Calculated properties

1. gadolinium orthoferrite (FeGdO₃): r2SCAN+D4 cell volume per atom 11.4 A^3/atom; vs measured: volume 11.50 Å³/atom (diffraction)